{"compound": "ordered Si₀.₅Sn₀.₂₅Ge₀.₂₅", "space_group": "No. 157", "system": "-2% biaxial strain in the (0001) plane", "method": "PBEsol", "cell volume per atom [Å³/atom]": 23.1}
{"compound": "MgSnN2", "space_group": "I-42d", "method": "PBEsol", "ΔEf [eV atom⁻¹]": -0.56}
{"compound": "ordered Hg₀.₂Mg₀.₈Te", "space_group": "No. 82", "method": "r2SCAN", "ΔEf [eV atom⁻¹]": -0.88}
{"compound": "Sb₂SeTe₂", "system": "nanosheet", "method": "LDA", "calculated E_gap [eV]": 0.81}
{"compound": "W2S3Se", "system": "sheet", "method": "GFN1-xTB (tight binding)", "mean 2D Young's modulus [N/m]": 111.7}
{"compound": "MgSiN₂ (magnesium silicon nitride)", "space_group": "No. 166", "method": "SevenNet-0 (machine-learned potential)", "cell volume per atom [Å³/atom]": 8.6}
{"compound": "FeCuMn₄O₈", "space_group": "No. 216", "method": "PBEsol", "a [angstrom]": 8.158, "mass density [g/cc]": 5.716, "mean nearest-neighbor separation [angstrom]": 1.932}
{"compound": "Sr2GaTaO6", "space_group": "Fm-3m", "system": "+3% biaxial strain in the (110) plane", "method": "PET-OMat-S (machine-learned potential)", "cell volume per atom [Å³/atom]": 13.2, "lab value": "unstrained Sr2GaTaO6 (I4/m): volume = 12.27 Å³/atom (298 K, diffraction)"}
{"compound": "Ga₂NP", "space_group": "No. 6", "system": "+2% biaxial strain in the (100) plane", "method": "MACE-MPA-0+D3(BJ) (machine-learned potential)", "cell volume per atom [Å³/atom]": 15.8}
{"compound": "KAgCl2", "space_group": "P4/mmm", "method": "PBEsol", "electron effective mass [m_e]": 0.31}
{"compound": "Zr₂SSe₂Te", "space_group": "No. 156", "method": "PBE+D3(BJ)", "cell volume per atom [Å³/atom]": 24.7}
{"compound": "ordered Zr₀.₈Hf₀.₂O₂", "space_group": "No. 166", "system": "-1% biaxial strain in the (0001) plane", "method": "PBEsol", "orientationally averaged effective hole mass (harmonic average) [m_e]": 0.713, "E_strain [meV per atom]": 2.068, "mean in-plane normal stress in the tension-positive convention [GPa]": -3.105}